Task: estimate the GW (G₀W₀@PBE) result for Cs2BrI (space group P4/mmm, no. 123).
Answer: calculated smallest direct gap 5.597 eV

Q: What does PET-OMAD-S (machine-learned potential) give for Te4Se5 (space group P1, no. 1) (P1-ordered, unlike-pair fraction 89%)?
A: The volume is 27 Å³/atom.

Task: estimate the GGA-PBEsol result for Na5LiSe6 (space group P-62m, no. 189) (under 6 GPa pressure).
Answer: lattice constant a 7.391 Å, lattice constant c 5.255 Å, density 3.979 g/cm³, mean distance to the nearest neighbour 2.639 Å, shortest distance from Se to its first shell of neighbours 2.485 Å and longest distance from Se to its first shell of neighbours 2.849 Å

Q: What does DFT-LDA give for PtPdSi2 (space group Cc, no. 9)?
A: The density is 10.21 g/cm³, the mean distance to the nearest neighbour is 2.416 Å, the lattice constant a is 7.053 Å, the lattice constant b is 11.08 Å, the lattice constant c is 6.914 Å and the β of the conventional cell is 120.5 °.

Q: What does GGA-PBE give for PbSiGe2 (space group P3m1, no. 156) (lattice parameters set to SnSiGe2 values)?
A: The density of states within about 0.2 eV of the Fermi level is 0.179 states/eV per atom.

Task: estimate the PET-OMAD-S (machine-learned potential) result for zinc-blende GeC (space group F-43m) (-0.75% biaxial strain in the (110) plane).
Answer: energy relative to the unstrained cell 1.805 meV/atom and mean in-plane stress, positive in tension -3.311 GPa

Q: What does GGA-PBEsol give for RhCoPt2 (space group C2/m) (-1% uniaxial strain along [001])?
A: The magnetic moment is 0.7 μB/atom.

When BaTiS3 (P63/mmc) is measured, the volume is 22.92 Å³/atom (diffraction).
Task: estimate the DFT-LDA result for BaTiS3 (space group R3m, no. 160).
Answer: volume 21 Å³/atom

Q: What does r²SCAN give for Ca3Hf3Cd2C2 (space group P-4m2, no. 115) (biaxially strained by -3% in the (001) plane)?
A: The lattice constant a is 4.533 Å, the lattice constant c is 9.966 Å, the density is 7.334 g/cm³, the mean distance to the nearest neighbour is 2.487 Å, the shortest distance from C to its first shell of neighbours is 2.177 Å and the longest distance from C to its first shell of neighbours is 2.806 Å.

Task: estimate the GGA-PBEsol result for PbGeSi4N8 (space group Pm, no. 6).
Answer: volume 12 Å³/atom

Task: estimate the DFT-LDA result for Cu2TlS2 (space group I4/mmm, no. 139).
Answer: density of states within about 0.2 eV of the Fermi level 0.505 states/eV per atom

Q: What does HSE give for HfZr3O8 (space group Pm, no. 6)?
A: The calculated smallest direct gap is 6.071 eV.

Task: estimate the PBE+D3(BJ) result for V2W2SSe7 (space group P3m1) (on the lattice of Nb2W2SSe7).
Answer: density of states within about 0.4 eV of the Fermi level 0.256 states/eV per atom, spin polarisation near the Fermi level -21.09 % and largest spin moment on one atom 0.826 μB

Task: estimate the GGA-PBEsol result for Sn2GePb (space group Pmm2, no. 25).
Answer: volume 33 Å³/atom

Q: What does MACE-MPA-0+D3(BJ) (machine-learned potential) give for SnZnS2 (space group Cm, no. 8) (remark: doubtful: it relaxed to a cell whose proportions differ from the given one's by over 8%; without LO-TO splitting)?
A: The highest zone-center phonon is 307 cm-1.

Q: What does PBEsol+D3(BJ) give for CuCl2 (space group P4/mmm, no. 123)?
A: The mean Fermi velocity is 4.196 10⁵ m/s.

Task: estimate the GGA-PBEsol result for Y2Si2O5Se2 (space group I4/mmm, no. 139) (under 4 GPa pressure) (remark: without LO-TO splitting).
Answer: highest zone-center phonon 1195 cm-1

Task: estimate the GGA-PBEsol result for Hf2Mo3C5 (space group R-3m, no. 166) (biaxially strained by +3% in the (0001) plane).
Answer: lattice constant a 3.212 Å, lattice constant c 37.42 Å, density 10.50 g/cm³, mean distance to the nearest neighbour 2.215 Å, shortest distance from C to its first shell of neighbours 2.154 Å and longest distance from C to its first shell of neighbours 2.291 Å

Task: estimate the GGA-PBE result for Cr3O (space group P-31c, no. 163) (+1.2% strain applied along the [0001] axis).
Answer: density of states within about 0.4 eV of the Fermi level 1.141 states/eV per atom

Task: estimate the vdW-DF2 result for rock-salt SnP (space group Fm-3m).
Answer: calculated band gap 0.0 eV

Task: estimate the PBE+D3(BJ) result for Al8Te2Se5S (space group Pm) (+3% uniaxial strain along [100]).
Answer: volume 26 Å³/atom

Q: What does rSCAN give for MnZnO2 (space group P3m1) (+3% biaxial strain in the (0001) plane)?
A: The magnetic moment is 1.2 μB/atom.

Task: estimate the GGA-PBE result for NbMoN2 (space group P-3m1, no. 164).
Answer: density of states within about 0.2 eV of the Fermi level 0.399 states/eV per atom

Task: estimate the GGA-PBE result for Mo2Ru5Co (space group Amm2) (+2% biaxial strain in the (010) plane).
Answer: calculated band gap 0.0 eV

In the lab, unstrained SnSe2 (phase not stated) shows a band gap of 1.0 eV (single crystal, indirect, forbidden transitions, optical absorption).
Task: estimate the LDA (VWN) result for SnSe2 (space group P-3m1, no. 164) (lattice parameters set to PtSe2 values).
Answer: calculated band gap 0.0 eV

Q: What does r²SCAN give for K3Mn2F9 (space group P1, no. 1)?
A: The magnetic moment is 0.6 μB/atom.

Q: What does PET-OMAD-S (machine-learned potential) give for ZrTiC2 (space group Pmmn) (remark: doubtful: it relaxed to a cell whose proportions differ from the given one's by over 8%)?
A: The bulk modulus is 220 GPa.

When unstrained WMoS4 (alloy, P63/mmc) is measured, the smallest direct gap is 1.85 eV (photoluminescence).
Q: What does HSE06@PBE give for WMoS4 (space group P-6m2, no. 187) (+1% strain applied along the [0001] axis)?
A: The calculated smallest direct gap is 2.044 eV.

As measured, CuS (P63/mmc) has a volume of 17.01 Å³/atom (diffraction).
Task: estimate the GGA-PBEsol result for CuS (space group P4_2/mmc, no. 131).
Answer: volume 18 Å³/atom

Q: What does WC give for Mg3ZnS3Se (space group Pmm2, no. 25)?
A: The electron effective mass is 0.21 m_e.

Task: estimate the GGA-PBE result for InGaZnO4 (space group R3m, no. 160).
Answer: volume 12 Å³/atom

Task: estimate the r²SCAN result for MgZnSn2O6 (space group R3, no. 146) (remark: without LO-TO splitting).
Answer: highest zone-center phonon 636 cm-1